DFT results

Compound, Symmetry, Case, Functional, Remark, Result, measured
orthorhombic CaHf₂O₆Pb, "Pmm2, No. 25", -, HSE06@PBE, -, theoretical bandgap 4.69 eV, -
trigonal AlB₃Ga₂N₆, "P3m1, No. 156", -, PBE, -, average DOS within approximately ±0.4 eV of the Fermi level 0.258 states/eV per atom, -
trigonal IrRu₃, "P3̄m1, No. 164", +2% biaxial strain in the (11-20) plane, r2SCAN, -, average DOS within approximately ±0.2 eV of the Fermi level 0.858 states/eV per atom; energy relative to the unstrained structure 23.73 meV per atom; mean in-plane normal stress in the tension-positive convention 13.57 GPa, -
hexagonal O₃Y₂, "P3̄m1, No. 164", -, MACE-MPA-0 (machine-learned potential), -, cell volume per atom 13.9 Å3/atom, "O3Y2 (Ia-3): volume = 14.90 Å³/atom (295 K, diffraction)"
stishovite (SiO2), P42/mnm, -, PBE0@PBE, -, theoretical bandgap 8.26 eV, "optical gap = 8.75 eV (single crystal, 290 K, optical absorption threshold)"
Na2TiO3, C2/c, "+1% uniaxial strain along [001], other dimensions held", PBEsol, -, mean nearest-neighbour distance 2.074 Å; distance from titanium to the closest atom in its first coordination shell 1.973 Å; d_max from Ti to its first coordination shell 2.013 Å, -
InGaAs2, Cm, Cm order with 44% unlike pairs, PBE, -, "E_rel (reference: Cm ordering, 61% unlike pairs) 7.959 meV per atom", -
MgS₂Sn, -, freestanding sheet, PBE+rVV10L, doubtful, ionization potential 6.12 eV, -